Simulation summary

chalcopyrite AgFeSe2 (space group I-42d)
functional: LAK
calculated band-gap energy: 0.97 eV
lab value: band gap = 0.23 eV (chalcopyrite)

pyrite-type manganese diselenide, r2SCAN-optimized structure
functional: G0W0 from r²SCAN
calculated band-gap energy: 1.41 eV

orthorhombic strontium hafnate (space group Pnma), r2SCAN-optimized structure
functional: DD-r²SCANH with spin-orbit coupling
calculated band-gap energy: 6.85 eV
lab value: SrHfO3 (Pnma): band gap = 6.1 eV (film, spectroscopic ellipsometry)

orthorhombic cesium chromate (Cs2CrO4) (space group Pnma)
functional: r²SCANh
calculated band-gap energy: 4.42 eV

trigonal Bi2 Cl3 Cs3 I6 (space group P-3m1)
functional: DFT-LDA
calculated band-gap energy: 1.68 eV
lab value: optical gap = 2.07 eV

monoclinic sodium hexafluoroaluminate (Na3AlF6) (space group P21/c)
functional: HSE06 hybrid DFT
calculated band-gap energy: 9.13 eV

tetradymite-type Sb2Te2Se (space group R-3m)
functional: SCAN
calculated band-gap energy: 0.08 eV
lab value: band gap = 0.34 eV (296 K, optical transmission)

LiFePO4 (space group Pnma)
functional: HSE06+D3
remark: D3 may have made this false
calculated band-gap energy: 4.14 eV

rock-salt LiCl (space group Fm-3m), on the r2SCAN structure
functional: QSGW with the vertex
calculated band-gap energy: 9.67 eV
lab value: band gap = 9.4 eV (rock salt, mostly low-temperature values)

triclinic Ag1 Bi1 P2 S6 (space group P-1), using the r2SCAN-rVV10 relaxed structure
functional: r²SCAN with spin-orbit coupling
calculated band-gap energy: 1.05 eV
lab value: band gap = 1.7 eV (powder, 295 K, diffuse reflectance)

β-potassium hexafluoroaluminate (space group I4/m)
functional: SCAN
calculated band-gap energy: 7.63 eV

triclinic niobium pentaiodide (NbI5) (space group P-1)
functional: HSE06 hybrid DFT
calculated band-gap energy: 1.72 eV
lab value: NbI5 (phase not stated): band gap = 1.0 eV

cubic BaZrO3 (space group Pm-3m)
functional: revPBE+D3
calculated band-gap energy: 3.25 eV
lab value: band gap = 5.3 eV (cubic perovskite)

monoclinic Ge1 S3 Sn1 (space group P21/c), using the r2SCAN-rVV10 relaxed structure
functional: G0W0 from r²SCAN
calculated band-gap energy: 2.54 eV
lab value: band gap = 2.23 eV

alpha-rhodium(III) oxide, r2SCAN-optimized structure
functional: PBEsol with its own U and V
calculated band-gap energy: 3.05 eV
lab value: band gap = 1.4 eV (I)

orthorhombic I3 K1 O13 V2 (space group Ima2)
functional: revPBE+D3
calculated band-gap energy: 1.49 eV